Simulation summary

CaZnAs in C2/m, (010) surface, 8.4 Å film by PBEsol => E_vac − E_CBM 2.89 eV
monoclinic gadolinium niobate in C2/c, Re substitutional on Nb, 25% Re by DD-RSH-CAM => calculated gap between the highest occupied and lowest unoccupied levels 3.430 eV, net spin magnetisation per cell 30 μB, maximum local spin moment 6.996 μB
PdGaO2 in P63/mmc, neutral H interstitial, 32-atom cell, from the pure elements by r²SCAN => formation enthalpy -0.11 eV
ZrSnPt2S8 in P3m1, neutral S vacancy (site 5 of 8), 36-atom cell by r²SCAN+rVV10 => average outward movement of the atoms coordinating the defect site 0.001 Å, maximum host-atom displacement Δr_max 0.089 Å
Sc5TeSe5 in P-1, neutral Se vacancy (site 1 of 3), 33-atom cell by PBEsol => mean density of states in a window of roughly ±0.4 eV centred on E_F 0.567 states/eV per atom
TiIrGa5 in P4/mmm, Hg substituting for Ga (11-fold site), 1 in 20 by r²SCAN (remark: doubtful: the cells may differ in a second way, such as a distortion that only some of them made, so their differences needn't come from the stated change) => mean density of states in a window of roughly ±0.4 eV centred on E_F 0.359 states/eV per atom
(10-11) rhombohedral tungsten diboride surface in R-3m, 12.3 Å film by PBEsol => γ_surf 3.12 J m-2
hafnium molybdate, neutral vacant Mo site in a sheet, 33-atom cell by TASK (remark: doubtful) => ionisation energy 8.20 eV
(10-10) hexagonal Pd6Sb2P surface in P-62m, 6.0 Å film by optB88-vdW => electron work function 4.82 eV
CaPdPtGe2 in I-4m2, neutral Ca vacancy, 25-atom cell, from the pure elements by PBEsol => formation enthalpy 3.37 eV
(101) tetragonal Ta-Pt compound Ta2Pt surface in I4/mcm, 12.0 Å film by PET-MAD-S 1.6 (machine-learned potential) => γ_surf 2.65 J m-2
(111) L12 ZrPt3 surface in Pm-3m, 4.6 Å film by HSE06 => mean density of states in a window of roughly ±0.2 eV centred on E_F 0.644 states/eV per atom
tetragonal strontium nickel germanide (SrNi2Ge2) in I4/mmm, (101)-oriented surface, 11.5 Å film by r²SCAN => γ_surf 1.09 J m-2
monoclinic hafnium zirconium chloride (HfZrCl4) in Pm by rVV10 => mixing energy relative to ZrCl2 and HfCl2 in the Fmm2 structure -0.011 meV atom⁻¹
double perovskite Ba2YOsO6 by OFR2 (remark: not the ground state; doubtful: it includes the strain energy of another functional's geometry) => heat of formation -2.61 eV/atom
rutile TiO2 in P42/mnm, Ca substituting for Ti, 1 in 16 by vdW-DF (remark: doubtful: the moment doesn't fit the electron count, so bands are partly filled on this k-mesh) => net spin magnetisation per cell 0.886 μB, maximum local spin moment 0.071 μB
HfSeHBr, freestanding sheet by HISS (remark: doubtful) => ionisation energy 7.06 eV
gamma-gallium selenide in R3m by B3LYP => calculated maximum gap around the Fermi energy 2.086 eV, calculated gap between the highest occupied and lowest unoccupied levels 2.086 eV; vs experiment: band gap 2.0 eV
(0001) trigonal Co-Pt-Ni compound Co2Pt3Ni surface in P-3m1, 6.4 Å film by PET-OMat-S (machine-learned potential) => γ_surf 1.22 J m-2
HfV8Mo3 in P3m1 by PET-OMat-S (machine-learned potential) => cell volume per atom 14.8 Å³/atom
orthorhombic Mg2CrFeAl2O8 in Imm2 by PET-OMat-S (machine-learned potential) (remark: not the ground state) => cell volume per atom 10.3 Å³/atom
tetragonal beryllium cadmium oxide (BeCdO2) in I-42d, (110)-oriented surface, 8.2 Å film by optB86b-vdW => E_vac − E_CBM 4.31 eV
(100) tetragonal LaRuNAs surface in P4/nmm, 4.0 Å film by PBEsol => mean density of states in a window of roughly ±0.2 eV centred on E_F 0.641 states/eV per atom
orthorhombic Pd-Sn compound Pd2Sn in Pnma, Ti substitutional on Sn, 1 in 8 by HSE06 => mean density of states in a window of roughly ±0.4 eV centred on E_F 0.310 states/eV per atom
monoclinic calcium cobalt fluoride (CaCoF5) in C2/c, neutral vacant F site (site 3 of 3), 28-atom cell by r²SCAN (remark: not the ground state) => net spin magnetisation per cell 15 μB, maximum local spin moment 3.141 μB
hexagonal Sc-Pt-Sn compound ScPtSn in P-62m by PBEsol => cell volume per atom 19.1 Å³/atom; vs experiment: ScPtSn (P-62c): volume 19.13 Å³/atom (diffraction)
tetragonal rubidium potassium magnesium hydride (RbKMgH4) in I4mm, (100)-oriented surface, 6.1 Å film by PBEsol => γ_surf 0.38 J m-2
orthorhombic Cd2Zn2S3Se in Amm2, neutral Se antisite on the S site (site 1 of 2), 32-atom cell, from the pure elements by r²SCAN => formation enthalpy 0.23 eV
SbSeBr in P3m1 by HSE06+D3 => elastic constant C44 5.47 GPa, ν (Hill average) 0.269
2H-molybdenum ditelluride, Ir substitutional on Mo, 1 in 8 by r²SCAN+rVV10 => lattice constant a 3.556 Å, lattice parameter c 14.16 Å, mean distance between the dopant and its 6 nearest neighbours 2.699 Å, atomic volume change ΔΩ/Ω_0 0.634 %
trigonal Sc-Ru-In compound Sc3Ru2In3 in P31m by r²SCAN+SOC => mean density of states in a window of roughly ±0.4 eV centred on E_F 0.663 states/eV per atom
tetragonal Fe-Co-Pt-Ni compound FeCo2PtNi4 in P4mm, neutral Ni antisite on the Pt site, 32-atom cell by r²SCAN => mean density of states in a window of roughly ±0.4 eV centred on E_F 0.841 states/eV per atom, electron spin polarization in an energy window around E_F -65.51 %, net spin magnetisation per cell 40.28 μB, maximum local spin moment 3.119 μB